{"formula": "trigonal ordered Cd0.5Hg0.5S0.5Te0.5", "sg": "P3m1, trigonal", "case": "uniaxially strained by +1% along [0001]", "xc": "SevenNet-0+D3(BJ) (machine-learned potential)", "remark": "without LO-TO splitting", "highest-frequency Γ mode without LO–TO splitting [cm⁻¹]": 246}
{"formula": "tetragonal FeMnTi2", "sg": "P4/mmm, tetragonal", "case": "+2.25% isotropic strain within the (001) plane", "xc": "PBE", "remark": "without LO-TO splitting", "highest-frequency Γ mode without LO–TO splitting [cm⁻¹]": 344}
{"formula": "monoclinic ordered Ge0.25Si0.75", "sg": "C2/m, monoclinic", "case": "3 GPa", "xc": "PBEsol", "remark": "without LO-TO splitting", "highest-frequency Γ mode without LO–TO splitting [cm⁻¹]": 518, "observed": "Ge0.25Si0.75 (diamond-type random alloy, Fd-3m): highest zone-centre phonon 502 cm⁻¹ (film, 300 K, Raman scattering)"}
{"formula": "cubic CaF2", "case": "(111) plane strained biaxially by +1%, remaining dimensions unchanged", "xc": "r2SCAN", "remark": "without LO-TO splitting", "highest-frequency Γ mode without LO–TO splitting [cm⁻¹]": 318, "observed": "unstrained CaF2 (fluorite, Fm-3m): highest zone-centre phonon 320 cm⁻¹ (Raman spectroscopy)"}
{"formula": "PtSe2", "case": "freestanding sheet, uniaxial ΔL/L_0 = -0.5% along the in-plane direction orthogonal to a shortest lattice vector", "xc": "r2SCAN", "remark": "without LO-TO splitting", "highest-frequency Γ mode without LO–TO splitting [cm⁻¹]": 232}
{"formula": "trigonal ordered Ga1.5Al0.5NP", "sg": "P3m1, trigonal", "xc": "PBEsol", "remark": "without LO-TO splitting", "highest-frequency Γ mode without LO–TO splitting [cm⁻¹]": 601}
{"formula": "ScInN2", "sg": "R-3m", "case": "+2% biaxial strain in the (10-10) plane", "xc": "MACE-MPA-0 (machine-learned potential)", "remark": "without LO-TO splitting", "highest-frequency Γ mode without LO–TO splitting [cm⁻¹]": 484}
{"formula": "orthorhombic Li3O4Sb", "sg": "Pmn2_1, orthorhombic", "xc": "MACE-MPA-0 (machine-learned potential)", "remark": "without LO-TO splitting", "highest-frequency Γ mode without LO–TO splitting [cm⁻¹]": 711}